{"formula": "CaAgGe₂", "sg": "Pnma, orthorhombic", "xc": "r²SCAN+SOC", "density of states within about 0.4 eV of the Fermi level [states/eV per atom]": 0.241}
{"formula": "Cd₃S₂Te(10-10)", "sg": "P6₃mc, hexagonal", "case": "3.7 Å thick film", "xc": "HISS", "ionization energy [eV]": 5.82}
{"formula": "AgCuNiSn(010)", "sg": "P2₁/m, monoclinic", "case": "8.6 Å thick film", "xc": "PBEsol", "surface energy [J/m2]": 1.11}
{"formula": "magnesium monosulfide (MgS)", "sg": "Cm, monoclinic", "xc": "r²SCAN+rVV10", "calculated band gap [eV]": 4.07}
{"formula": "Mo₂VO₆(001)", "sg": "P4₂/mnm, tetragonal", "case": "12.5 Å thick film", "xc": "BEEF-vdW", "remark": "doubtful: the cell's symmetry or starting geometry may have kept it from a lower structure", "work function [eV]": 4.79}
{"formula": "Zr₂RuZn₃", "sg": "R-3m, rhombohedral", "case": "neutral zirconium-on-ruthenium antisite (ZrRu), periodic cell with 24 atoms", "xc": "HSE06", "density of states within about 0.4 eV of the Fermi level [states/eV per atom]": 0.665}
{"formula": "Ni4Au3", "sg": "I4/mmm", "xc": "PBEsol", "lowest optical phonon at the zone centre (negative if imaginary) [cm⁻¹]": 54.35}
{"formula": "Sr2Ag2NiO2Se2", "sg": "I4/mmm", "xc": "r2SCAN", "density of states within about 0.2 eV of the Fermi level [states/eV per atom]": 0.183, "spin polarisation near the Fermi level [%]": -73.19, "largest spin moment on one atom [μB]": 1.488}
{"formula": "TeSe₂", "sg": "R-3m, rhombohedral", "case": "sheet, 2 monolayers", "xc": "rVV10", "remark": "doubtful: the reference from which the result counts may be unsound", "ionization energy [eV]": 5.77}
{"formula": "MgIr₂Sn₂", "case": "(10-10) film, about 12 Å thick, orientation given in the ordered crystal's axes, with ruthenium in place of the outermost iridium", "xc": "HSE06", "work function [eV]": 4.35}
{"formula": "TaVMo₈Si₆", "sg": "C2, monoclinic", "xc": "r²SCAN+SOC", "density of states within about 0.4 eV of the Fermi level [states/eV per atom]": 0.601}
{"formula": "CaIrSn", "sg": "P4/nmm", "case": "(100) surface, 6.6 Å film", "xc": "r2SCAN", "surface energy [J/m2]": 0.92}
{"formula": "FePd₂Cu(100)", "sg": "I4/mmm, tetragonal", "case": "9.7 Å thick film", "xc": "r2SCAN", "net moment [μB/atom]": 1.01}
{"formula": "La₂Ru₃Ni", "sg": "R-3m, rhombohedral", "xc": "r²SCAN+rVV10", "density of states within about 0.4 eV of the Fermi level [states/eV per atom]": 0.839}
{"formula": "SrTiO3", "sg": "R-3", "case": "(10-11) surface, 17.8 Å film", "xc": "r²SCAN+D3(BJ)", "ionization energy [eV]": 4.65, "expt.": "SrTiO3 (cubic perovskite, Pm-3m): ionisation energy 7.5 eV ((001) face, photoelectron spectroscopy)"}
{"formula": "W₅Ag₂(110)", "sg": "C2/m, monoclinic", "case": "13.1 Å thick film", "xc": "HSE06", "calculated band gap [eV]": 0.00}
{"formula": "bct elemental tin(101)", "sg": "I4/mmm, tetragonal", "case": "12.8 Å thick film", "xc": "WC", "remark": "doubtful: it includes the strain energy of another functional's geometry", "surface energy [J/m2]": 0.48, "expt.": "Sn (I41/amd): mean surface energy 0.685 J/m² (at the melting point)"}
{"formula": "HfVO₄", "sg": "C2/m, monoclinic", "xc": "TASK", "net moment [μB/atom]": 0.17}
{"formula": "Ti₄CrPd₃(110)", "sg": "P4/mmm, tetragonal", "case": "4.1 Å thick film", "xc": "PBEsol+SOC", "work function [eV]": 4.02}
{"formula": "NiAu(110)", "sg": "P4/nmm, tetragonal", "case": "8.0 Å thick film", "xc": "HSE06", "calculated band gap [eV]": 0.00}
{"formula": "Mn₃PtNi₄", "sg": "C2/m, monoclinic", "xc": "HSE06", "net moment [μB/atom]": 1.89}
{"formula": "BaScCuSe₃", "sg": "Cmcm, orthorhombic", "xc": "r2SCAN", "volume [Å³/atom]": 24.2}
{"formula": "Ag2Zn2TeO6", "sg": "C2/m", "xc": "r2SCAN", "onset of strong absorption (10 per μm) [eV]": 3.833, "reflectance at 589 nm [%]": 13.00, "refractive index at 589 nm": 2.128, "extinction coefficient at 589 nm": 0.013, "refractive index at 193 nm": 1.759, "extinction coefficient at 193 nm": 0.914}
{"formula": "ZrTi₃N", "sg": "Pm-3m, cubic", "xc": "r²SCAN+SOC", "density of states within about 0.4 eV of the Fermi level [states/eV per atom]": 0.922}
{"formula": "Ti₂NbGe₆(001)", "sg": "C222, orthorhombic", "case": "20.2 Å thick film", "xc": "PBEsol", "calculated band gap [eV]": 0.00}
{"formula": "Sr₅AgZn₄(101)", "sg": "P4/mmm, tetragonal", "case": "14.9 Å thick film", "xc": "HSE06", "density of states within about 0.2 eV of the Fermi level [states/eV per atom]": 0.623}
{"formula": "monoclinic dirubidium molybdate", "case": "nitrogen dopant on an oxygen site (NO) (site 1 of 3), on 1 of 16 sublattice sites", "xc": "PBEsol", "remark": "doubtful: it relaxed to a cell whose proportions differ from the given one's by over 8%", "net spin moment of the cell [μB]": 1, "largest spin moment on one atom [μB]": 0.493}
{"formula": "Cs2RuCl2Br4", "sg": "I4/mmm", "case": "neutral H interstitial, 36-atom cell, from the pure elements", "xc": "LDA", "remark": "doubtful: it includes the strain energy of another functional's geometry", "defect formation energy [eV]": -0.18}
{"formula": "NaLuSe₂(11-20)", "sg": "R-3m, rhombohedral", "case": "6.0 Å thick film", "xc": "HSE06", "electron affinity [eV]": 2.70}
{"formula": "RbZn2BO3Br2", "sg": "R32", "case": "Cl substituting for Br, 1 in 8", "xc": "HSE06", "remark": "doubtful: it includes the strain energy of another functional's geometry", "substitution energy [eV]": -0.34}
{"formula": "Ga₄AlAsSb₄", "sg": "R3m, rhombohedral", "xc": "rev-vdW-DF2", "remark": "doubtful: it includes the strain energy of another functional's geometry", "energy of formation [eV/atom]": -0.15}
{"formula": "FeIn2Se4", "sg": "I-42m", "case": "Zn substituting for Fe, 1 in 5", "xc": "PET-OMat-S (machine-learned potential)", "substitution energy [eV]": -1.32}